Computed values

Crystal	Space group	Case	measured	Functional	Isotropic Migdal–Eliashberg critical temperature [K]
scandium digermanide	Cmcm	spin-orbit: if heavy	superconducting temperature 1.3 K	isotropic Eliashberg theory in r²SCAN	1.3